| formula | space group | system | theory | result | experimental value |
|---|---|---|---|---|---|
| VSiC2 | P3m1 | -1% uniaxial strain along [11-20] | DFT (PBEsol) | computed band gap 0.0 eV | - |
| tetragonal IrAlO$_4$ | I4$_1$md, #109 | - | MACE-MPA-0 (machine-learned potential) | bulk modulus 185 GPa | - |
| tetragonal CsNaMg$_2$P$_2$ | P4mm, #99 | - | MACE-MPA-0 (machine-learned potential) | elastic constant C11 66.18 GPa; elastic constant C12 5.08 GPa; elastic constant C13 8.64 GPa; elastic constant C33 23.59 GPa; elastic constant C44 -0.53 GPa | - |
| monoclinic C$_{16}$H$_6$Cl$_2$N$_4$ | P2$_1$/c, #14 | at p = 2 GPa | HSE06+D3(BJ) | electron effective mass 1.89 electron masses | - |
| Cd3Zn8 | C2/m | - | HISS | volume 17 Å³ per atom | - |
| rhombohedral Sc$_3$Y$_2$Ga$_2$N$_7$ | R3m, #160 | at p = 3 GPa | r2SCAN meta-GGA | electron effective mass 0.39 electron masses | - |
| monoclinic Be$_2$HgZnTeSe$_3$ | Cm, #8 | (001) biaxial strain, ε = +1.6% | r2SCAN meta-GGA | volume 23 Å³ per atom | - |
| Mg2HfO4 | C2/m | - | r2SCAN meta-GGA | electron effective mass 0.55 electron masses | - |
| GaTaO4 | Cmmm | - | DD-RSH-CAM | computed smallest direct gap 4.780 eV | - |
| tetragonal Fe$_4$Pt | I4/m, #87 | - | MS2 | magnetic moment 2.2 μB per atom | - |
| monoclinic Ti$_4$CoSe$_8$ | C2/m, #12 | - | DFT (PBEsol) | magnetic moment 0.1 μB per atom | - |
| tetragonal AgGa$_6$Sn | P4/mmm, #123 | - | PET-MAD-S 1.6 (machine-learned potential) | lowest optical phonon at the zone centre (negative if imaginary) -53.47 cm⁻¹ | - |
| trigonal In$_4$GaBN$_6$ | P3, #143 | - | SevenNet-l3i5+D3(BJ) (machine-learned potential) | formation energy -0.1 eV per atom | - |
| tetragonal La3AuN3 | P4/mmm, tetragonal | - | HSE03+SOC | volume 18 Å³ per atom | - |
| Ba2CaUO6 | Fm-3m | - | HSE06 hybrid DFT | density 6.582 g/cm³; mean distance to the nearest neighbour 2.284 Å; lattice constant a 8.683 Å; mean distance from the Ca site to its 6 nearest neighbours 2.283 Å | - |
| tetragonal MnCr$_3$Ga$_4$ | P4/mmm, #123 | - | DFT (PBEsol) | magnetic moment 1.2 μB per atom | - |
| trigonal Sn$_4$Pb | P-3m1, #164 | fixed In$_4$Pb cell | DFT (PBEsol) | mean distance to the nearest neighbour 3.280 Å; mean distance from the Sn site to its 12 nearest neighbours 3.344 Å | - |
| Z-phase TaCrN | P4/nmm | - | PET-OMat-S (machine-learned potential) | volume 11 Å³ per atom | - |
| zinc-blende indium(III) nitride | - | applied [110]–[001] shear of +4.5% | r2SCAN meta-GGA | mean distance to the nearest neighbour 2.155 Å; shortest distance from In to its first shell of neighbours 2.155 Å; longest distance from In to its first shell of neighbours 2.177 Å | - |
| cubic Se (selenium) | Pm-3m, #221 | - | WC | density of states within about 0.2 eV of the Fermi level 0.502 states/eV per atom; mean Fermi velocity 15.76 10⁵ m/s | - |
| monoclinic PdNiCu$_3$ | C2/c, #15 | - | HSE06 hybrid DFT | density of states within about 0.2 eV of the Fermi level 0.352 states/eV per atom | - |
| rhombohedral GeBi$_2$Te$_4$ | R-3m, #166 | +2% (10-10) biaxial strain, out-of-plane dimension fixed | DSH | computed smallest direct gap 1.050 eV | unstrained GeBi2Te4 (trigonal, R-3m): band gap 0.19 eV |
| monoclinic Co$_2$NiCu | P2$_1$/m, #11 | uniaxial [100] strain of +3% | PET-OMat-S (machine-learned potential) | volume 11 Å³ per atom | - |
| ZnMn2TiO6 | R3 | -0.75% biaxial strain in the (0001) plane | r2SCAN+rVV10 | magnetic moment 0.2 μB per atom | - |
| rhombohedral MgHg$_3$SeTe$_3$ | R3m, #160 | - | SG4 | volume 32 Å³ per atom | - |
| tetragonal PtCo$_8$ | I4/mmm, #139 | - | PET-OMat-S (machine-learned potential) | volume 11 Å³ per atom | - |
| tetragonal Ca$_3$In$_2$O$_6$ | I4/mmm, #139 | - | HSE06 hybrid DFT | density 4.624 g/cm³; mean distance to the nearest neighbour 2.121 Å; lattice constant a 4.058 Å; lattice constant c 19.45 Å; mean distance from the Ca site to its first shell of neighbours 2.457 Å | - |
| tetragonal V$_5$WRu$_4$ | P4/mmm, #123 | - | HSEsol | computed band gap 0.0 eV | - |
| tetragonal Sr$_2$OTe | P4/nmm, #129 | at p = 4 GPa | HSE06 hybrid DFT | computed band gap 2.7 eV | - |
| monoclinic CoCu$_6$Al$_7$ | P2/m, #10 | - | r2SCAN meta-GGA | density 5.908 g/cm³; mean distance to the nearest neighbour 2.512 Å; lattice constant a 6.566 Å; lattice constant b 2.897 Å; lattice constant c 9.410 Å; β of the conventional cell 98.89 ° | - |
| HfPd2Se6 | C2/m | -1% biaxial strain in the (010) plane | r2SCAN meta-GGA | density of states within about 0.2 eV of the Fermi level 0.092 states/eV per atom | - |
| alpha-TiPd | - | uniaxial [001] strain of -0.5% | DFT (PBEsol) | volume 15 Å³ per atom | unstrained TiPd (Pm-3m): volume 16.08 Å³/atom (diffraction) |